Boltzmann equation in PET-MAD, on a structure that the potential relaxed and DFT didn't run on Tl2Pb2O3 (space group Pnna), temperature: 300 finished: isotropic average of the lattice thermal conductivity κl at 300 K from MLP-based BTE calculations = 0.74 W m⁻¹ K⁻¹, κL along the highest-κL direction (BTE, MLIP, 300 K) = 1.02 W m⁻¹ K⁻¹, lowest principal lattice thermal conductivity (LTC) at 300 K from a phonon BTE calculation with a machine learning potential (MLP) = 0.58 W m⁻¹ K⁻¹, ratio of maximum to minimum directional lattice thermal conductivity at 300 K from the Boltzmann transport equation with a machine learning interatomic potential = 1.77, isotropic average of κl at 300 K in the absence of isotopic disorder (MLFF-based Boltzmann transport calculation) = 0.74 W m⁻¹ K⁻¹, average phonon linewidth-to-frequency ratio at 300 K from the Boltzmann transport equation with a machine-learned interatomic potential = 7.17 %
Boltzmann equation in PET-MAD, on a structure that the potential relaxed and DFT didn't run on ZnSi2Se (space group R3m), temperature: 300, grain: 20 finished: isotropic average of the lattice thermal conductivity κl at 300 K from MLP-based BTE calculations = 17.40 W m⁻¹ K⁻¹, κL along the highest-κL direction (BTE, MLIP, 300 K) = 21.13 W m⁻¹ K⁻¹, lowest principal lattice thermal conductivity (LTC) at 300 K from a phonon BTE calculation with a machine learning potential (MLP) = 9.95 W m⁻¹ K⁻¹, ratio of maximum to minimum directional lattice thermal conductivity at 300 K from the Boltzmann transport equation with a machine learning interatomic potential = 2.12, isotropic average of κl at 300 K in the absence of isotopic disorder (MLFF-based Boltzmann transport calculation) = 18.47 W m⁻¹ K⁻¹, average phonon linewidth-to-frequency ratio at 300 K from the Boltzmann transport equation with a machine-learned interatomic potential = 0.88 %
Boltzmann equation in PET-MAD, on a structure that the potential relaxed and DFT didn't run on NaCuO2 (space group Cmcm), temperature: 300 finished: isotropic average of the lattice thermal conductivity κl at 300 K from MLP-based BTE calculations = 12.51 W m⁻¹ K⁻¹, κL along the highest-κL direction (BTE, MLIP, 300 K) = 29.69 W m⁻¹ K⁻¹, lowest principal lattice thermal conductivity (LTC) at 300 K from a phonon BTE calculation with a machine learning potential (MLP) = 3.50 W m⁻¹ K⁻¹, ratio of maximum to minimum directional lattice thermal conductivity at 300 K from the Boltzmann transport equation with a machine learning interatomic potential = 8.49, isotropic average of κl at 300 K in the absence of isotopic disorder (MLFF-based Boltzmann transport calculation) = 12.60 W m⁻¹ K⁻¹, average phonon linewidth-to-frequency ratio at 300 K from the Boltzmann transport equation with a machine-learned interatomic potential = 2.38 %
Boltzmann equation in PET-MAD, on a structure that the potential relaxed and DFT didn't run on Sn19Ge4 (space group I-43m), temperature: 300 finished: isotropic average of the lattice thermal conductivity κl at 300 K from MLP-based BTE calculations = 4.69 W m⁻¹ K⁻¹, κL along the highest-κL direction (BTE, MLIP, 300 K) = 4.69 W m⁻¹ K⁻¹, lowest principal lattice thermal conductivity (LTC) at 300 K from a phonon BTE calculation with a machine learning potential (MLP) = 4.69 W m⁻¹ K⁻¹, ratio of maximum to minimum directional lattice thermal conductivity at 300 K from the Boltzmann transport equation with a machine learning interatomic potential = 1.00, isotropic average of κl at 300 K in the absence of isotopic disorder (MLFF-based Boltzmann transport calculation) = 4.76 W m⁻¹ K⁻¹, average phonon linewidth-to-frequency ratio at 300 K from the Boltzmann transport equation with a machine-learned interatomic potential = 1.07 %
Boltzmann equation in PET-OMat, on a structure that the potential relaxed and DFT didn't run on Lu3Al3V2O12 (space group Ia-3d), temperature: 300 finished: isotropic average of the lattice thermal conductivity κl at 300 K from MLP-based BTE calculations = 3.97 W m⁻¹ K⁻¹, κL along the highest-κL direction (BTE, MLIP, 300 K) = 3.97 W m⁻¹ K⁻¹, lowest principal lattice thermal conductivity (LTC) at 300 K from a phonon BTE calculation with a machine learning potential (MLP) = 3.97 W m⁻¹ K⁻¹, ratio of maximum to minimum directional lattice thermal conductivity at 300 K from the Boltzmann transport equation with a machine learning interatomic potential = 1.00, isotropic average of κl at 300 K in the absence of isotopic disorder (MLFF-based Boltzmann transport calculation) = 3.97 W m⁻¹ K⁻¹, average phonon linewidth-to-frequency ratio at 300 K from the Boltzmann transport equation with a machine-learned interatomic potential = 2.38 %
Boltzmann equation in PET-MAD, on a structure that the potential relaxed and DFT didn't run on InN (space group Pbam), temperature: 300 (remark: without scattering by electrons) finished: isotropic average of the lattice thermal conductivity κl at 300 K from MLP-based BTE calculations = 55.50 W m⁻¹ K⁻¹, κL along the highest-κL direction (BTE, MLIP, 300 K) = 68.85 W m⁻¹ K⁻¹, lowest principal lattice thermal conductivity (LTC) at 300 K from a phonon BTE calculation with a machine learning potential (MLP) = 44.69 W m⁻¹ K⁻¹, ratio of maximum to minimum directional lattice thermal conductivity at 300 K from the Boltzmann transport equation with a machine learning interatomic potential = 1.54, isotropic average of κl at 300 K in the absence of isotopic disorder (MLFF-based Boltzmann transport calculation) = 55.79 W m⁻¹ K⁻¹, a-axis lattice thermal conductivity at 300 K (BTE, machine-learned potential) = 44.69 W m⁻¹ K⁻¹; vs observed: InN (P63mc): thermal conductivity = 1.2 W/(cm K), thermal conductivity = 120 W/(m K) (295 K)
Boltzmann equation in PET-OMat, on a structure that the potential relaxed and DFT didn't run on Mg4VO5 (space group R-3m), temperature: 300 finished: isotropic average of the lattice thermal conductivity κl at 300 K from MLP-based BTE calculations = 19.36 W m⁻¹ K⁻¹, κL along the highest-κL direction (BTE, MLIP, 300 K) = 21.61 W m⁻¹ K⁻¹, lowest principal lattice thermal conductivity (LTC) at 300 K from a phonon BTE calculation with a machine learning potential (MLP) = 14.86 W m⁻¹ K⁻¹, ratio of maximum to minimum directional lattice thermal conductivity at 300 K from the Boltzmann transport equation with a machine learning interatomic potential = 1.45, isotropic average of κl at 300 K in the absence of isotopic disorder (MLFF-based Boltzmann transport calculation) = 20.96 W m⁻¹ K⁻¹, average phonon linewidth-to-frequency ratio at 300 K from the Boltzmann transport equation with a machine-learned interatomic potential = 0.90 %
Boltzmann equation in PET-OMat, on a structure that the potential relaxed and DFT didn't run on CdV4O9 (space group P4/n), temperature: 300 finished: isotropic average of the lattice thermal conductivity κl at 300 K from MLP-based BTE calculations = 2.57 W m⁻¹ K⁻¹, κL along the highest-κL direction (BTE, MLIP, 300 K) = 2.94 W m⁻¹ K⁻¹, lowest principal lattice thermal conductivity (LTC) at 300 K from a phonon BTE calculation with a machine learning potential (MLP) = 1.83 W m⁻¹ K⁻¹, ratio of maximum to minimum directional lattice thermal conductivity at 300 K from the Boltzmann transport equation with a machine learning interatomic potential = 1.61, isotropic average of κl at 300 K in the absence of isotopic disorder (MLFF-based Boltzmann transport calculation) = 2.58 W m⁻¹ K⁻¹, average phonon linewidth-to-frequency ratio at 300 K from the Boltzmann transport equation with a machine-learned interatomic potential = 2.37 %